Computed values

| Compound | Space group | System | Theory | Remark | Result | experimental value |
|---|---|---|---|---|---|---|
| IrGe | P2$_{1}$3 | lattice parameters set to CoGe values | r²SCAN | without LO-TO splitting | highest-frequency Γ mode without LO–TO splitting 328 cm-1 | - |
| omega-Nb | P6/mmm | - | LDA | without LO-TO splitting | highest-frequency Γ mode without LO–TO splitting 203 cm-1 | - |
| TaSi$_{2}$ | Cmcm | - | r²SCAN | - | volume per atom 14.9 A^3/atom | TaSi2 (P6422): volume = 14.47 Å³/atom (diffraction) |
| LaRhP | I41md | - | PET-MAD-S 1.6 (machine-learned potential) | - | volume per atom 20.7 A^3/atom | - |
| Li$_{2}$Al$_{2}$SeTe$_{3}$ | P3m1 | - | rVV10 | - | electronic density of states near the Fermi level (within about 0.2 eV) 0.955 states/eV per atom | - |
| Ni$_{6}$In$_{2}$C | Fm$\bar{3}$m | - | HSE06 | - | ΔH$_{f}$ -0.12 eV per atom | - |
| Ni3GaSi2 | P6/mmm | - | PBEsol | - | volume per atom 12.9 A^3/atom | - |
| Li$_{2}$GeO$_{3}$ | Cc | - | HSE06 | - | computed bandgap 5.41 eV | Li2GeO3 (Cmc21): optical gap = 6.0 eV |
| Zn4InGaO7 | P63/mmc | -2.4% biaxial strain in the (0001) plane | r²SCAN | - | total (electronic + ionic) dielectric constant 9.9 | - |
| Hf$_{4}$SnPbAs$_{6}$ | I$\bar{4}$2m | (100) biaxial strain, ε = +1.6% | PBEsol | - | c lattice constant 16.63 angstrom; ρ 10.06 g cm⁻³; average nearest-neighbor distance 2.762 angstrom; shortest Sn–neighbor distance in the first coordination shell 2.689 angstrom; distance from Sn to its farthest first-shell neighbor 3.026 angstrom; strain perpendicular to the (100) plane -0.547 % | - |
| Zr$_{2}$CO | R$\bar{3}$m | - | SevenNet-0 (machine-learned potential) | - | ΔH$_{f}$ -1.77 eV per atom | - |
| LaLiO$_{2}$ | P6$_{3}$/mmc | - | r²SCAN | without LO-TO splitting | highest-frequency Γ mode without LO–TO splitting 866 cm-1 | - |